Calculated properties

r2SCAN meta-GGA predicts that a two-dimensional (2D) nanosheet of Al2 As3 Bi2 Br3 (remark: doubtful) has an electron affinity of 4.10 eV. WC predicts that InNaO [P4/mmm] (+2.25% biaxial strain in the (110) plane, other dimensions held) has a density of states within about 0.2 eV of the Fermi level of 0.222 states/eV per atom. GGA-PBEsol gives Al1 Ga1 In1 Sb3 [P3m1] a shear modulus (Hill average) of 25.10 GPa, a Young's modulus (Hill average) of 64.21 GPa, an elastic constant C11 of 84.92 GPa, an elastic constant C12 of 31.72 GPa, an elastic constant C13 of 27.41 GPa and an elastic constant C33 of 92.91 GPa. PET-MAD-S 1.6 (machine-learned potential) gives cassiterite (SnO2) (rutile-type starting structure) a volume of 12.1 Å³ per atom. As measured, it has a volume of 11.92 Å³/atom (diffraction).